Simulation summary

SrIrIn5 (space group P4/mmm, tetragonal) was studied in r²SCAN, where its net magnetic moment μ equals 0.00 μB per atom.
Mn4Nb2O9 (space group P-3c1, trigonal) was studied in r²SCAN, where its average volume per atom equals 11.5 Å^3/atom. Measurements on it find a volume of 11.77 Å³/atom (diffraction).